Calculated properties

crystal	symmetry	case	measured	method	remark	result
SrV2MoO8	C2/m	-0.75% biaxial strain in the (010) plane	-	PBEsol+DMFT	-	maximum PM-phase persistent d-shell moment 1.432 μ_B; maximum instantaneous local moment of a d shell 1.975 μ_B
KTe	P-62m	at 0.5 GPa	KTe (P-62m) at ambient pressure: volume = 43.66 Å³/atom (diffraction)	AM05	doubtful: differences from other cells or methods may come from unequal k-meshes, smearings or other settings	cell volume per atom 41.0 Å3/atom
Sc6AsN5	P31m	+0.5% biaxial strain in the (0001) plane	-	SOGGA	-	strain-induced change in total energy 0.165 meV per atom; mean biaxial stress (tension positive) 0.292 GPa
Ti4AlGeC2	P-6m2	-	-	HSE	-	bulk modulus B0 162 GPa
ZrSeTe	C2/m, No. 12	-	-	r²SCAN+D3(BJ)	-	a-axis lattice constant 14.48 angstrom; unit-cell parameter b 3.890 angstrom; lattice parameter c 6.729 angstrom; D_calc 5.792 g/cm^3; average nearest-neighbor distance ⟨dNN⟩ 2.754 angstrom; interaxial angle β in the conventional cell 115.7 deg
Rb2PdBrCl2I	Amm2, No. 38	-	-	PET-OMat-S (machine-learned potential)	-	cell volume per atom 38.1 Å3/atom
ThFe2Si2	I4/mmm, No. 139	-	-	GGA-PBEsol	-	cell volume per atom 15.2 Å3/atom
MgZn4S4Te	I-4m2	-	-	r²SCAN	-	reciprocal of the direction-averaged inverse hole effective mass 0.490 m0
HfMnRhIr	P-42m	-	-	SCAN+rVV10	-	magnetic moment 1.25 μ_B/atom
NaCa2Ga4	Immm, No. 71	ε_biax = -1.5% in the (100) plane	-	GGA-PBEsol	-	cell volume per atom 22.7 Å3/atom
PdPt4Ni3	I4/mmm, No. 139	ε_biax = +1% in the (110) plane	-	EAM (force field)	-	strain-induced change in total energy 2.366 meV per atom; mean biaxial stress (tension positive) 2.859 GPa
KLaTi2O6	P4/mmm, No. 123	-	-	HSE	-	calculated band-gap energy 3.31 eV
ZrRuSb	P31m, No. 157	-	-	rSCAN	-	D(E) averaged from about 0.2 eV below to about 0.2 eV above EF 0.442 states/eV per atom
ZrTi2MoZn2	Cmmm, No. 65	uniaxially strained by -1.5% along [001]	-	MACE-MPA-0 (machine-learned potential)	-	cell volume per atom 16.7 Å3/atom
Co3Zn	Imm2, No. 44	-	-	MACE-MPA-0 (machine-learned potential)	-	E_form 0.04 eV atom⁻¹
Pd2Se	P63/mmc, No. 194	-	Pd2Se (phase not stated): band gap = 0 eV (a metal, no gap)	HSE	-	calculated band-gap energy 0.00 eV
SrTaO3	I4/mcm, No. 140	-	-	HSE	-	E_form -2.90 eV atom⁻¹
Cr13Sn3	Pm-3m, No. 221	-	-	OFR2	doubtful	magnetic moment 0.38 μ_B/atom
LiCd2GaS4	I-4, No. 82	ε_biax = +1.5% in the (001) plane	-	HSE	-	electron band mass 0.23 m0
Nb3Au2	I4/mmm, No. 139	uniaxial ε_[001] = +3%, ε⊥ = 0	-	GGA-PBEsol	-	D(E) averaged from about 0.2 eV below to about 0.2 eV above EF 0.708 states/eV per atom; strain-induced change in total energy 12.89 meV per atom; uniaxial normal stress (compression negative) 7.649 GPa
molybdenum diselenide	C2/m, No. 12	under an applied pressure of 1 GPa	MoSe2 (2H, P63/mmc) at ambient pressure: band gap = 1.08 eV (300 K, photocurrent spectroscopy)	HSE	-	calculated band-gap energy 0.00 eV
Hf2Ni2GaBi	P-4m2	-	-	PET-OMat-S+D3(BJ) (machine-learned potential)	without LO-TO splitting	maximum zone-center phonon frequency (no LO-TO splitting) 236 cm-1
AgCuTeO4	I-4, No. 82	-	-	rVV10	without LO-TO splitting	maximum zone-center phonon frequency (no LO-TO splitting) 584 cm-1
ZrAu2Al	P63/mmc, No. 194	ε_biax = -1.6% in the (0001) plane	-	r²SCAN	-	a-axis lattice constant 4.351 angstrom; lattice parameter c 8.888 angstrom; D_calc 11.67 g/cm^3; average nearest-neighbor distance ⟨dNN⟩ 2.699 angstrom; minimum first-shell coordination distance d_min of Zr 2.885 angstrom; longest Zr bond length in the first coordination shell 3.026 angstrom
Ti4FePd3	P4/mmm, No. 123	-	-	vdW-DF	-	calculated band-gap energy 0.00 eV
TiCoCuNi	F-43m, No. 216	-	-	GGA-PBEsol	without LO-TO splitting	maximum zone-center phonon frequency (no LO-TO splitting) 251 cm-1
AuCu3-type YPd3	-	-	volume = 16.74 Å³/atom (diffraction)	PET-OMAD-S (machine-learned potential)	-	cell volume per atom 16.7 Å3/atom
ScVTa2O8	P2, No. 3	(001)-plane biaxial strain: +3%, cell clamped out of plane	-	PET-OMat-S (machine-learned potential)	-	strain-induced change in total energy 25.42 meV per atom; mean biaxial stress (tension positive) 10.89 GPa
Ti2TaSiGe5	C2	-	-	r²SCAN	-	D(E) averaged from about 0.2 eV below to about 0.2 eV above EF 0.304 states/eV per atom
TiV3Sn2Ge2	P3m1	-	-	GGA-PBEsol	-	E_form -0.07 eV atom⁻¹
Fe2Si8As3P5	P1, No. 1	P1-type order, 53% pairs of dissimilar atoms	-	GGA-PBEsol	-	cell volume per atom 16.4 Å3/atom
CuCd2Sn3O6	P4mm, No. 99	-	-	r²SCAN+rVV10	-	cell volume per atom 16.1 Å3/atom